Formula; Space group; Case; Method; Calculated band gap [eV]; measured
MgAg₂SiSe₄; I-42m; +3% [001] uniaxial strain, lateral dimensions fixed; HSE06; 1.66; -
Ti₂PtS₄Se₂; P3m1; in the Hf₂PtS₄Se₂ lattice; HSE06+D3(BJ); 0.43; -
rhombohedral WS₂; -; -; mTASK; 1.63; optical gap 2.07 eV (3R)
Pb₄GeTe₅; I4/mmm; in the Pb₄SnTe₅ lattice; PBEsol; 0.71; -
CsLiSeO₄; F-43m; -; r2SCAN; 4.86; -
MgCd₂HgSe₄; I-42m; biaxially strained by -1.2% in the (001) plane; HSE06; 1.56; -
Pt2Se3Te; P3m1; at 1 GPa; rVV10; 0.00; -
pyroxene-type BiGaO₃; -; +2.4% [001] uniaxial strain, lateral dimensions fixed; LDA; 1.91; -
NbMoCu₆; P4/mmm; -; r2SCAN; 0.00; -
Au₃B₂; R-3c; in the Pt₃B₂ lattice; HSE06; 0.00; -
MgCd₂SeSTe; Cm; -; PBEsol; 0.97; -
1T-HfSe₂; -; +2% [0001] uniaxial strain, lateral dimensions fixed; sX-LDA; 0.76; unstrained HfSe2 (1T octahedral layered, P-3m1): band gap 1.13 eV
La₂ScInN₄; P4/mmm; in the Y₂ScInN₄ lattice; HSE06; 0.00; -
NaLaSe₂; P-3m1; -; GW (G₀W₀@HSE06); 3.43; -
ScTiIr₂; Cmmm; in the ScHfIr₂ lattice; HSE06; 0.00; -
Mg₆CuAl; Amm2; -; HSE06; 0.00; -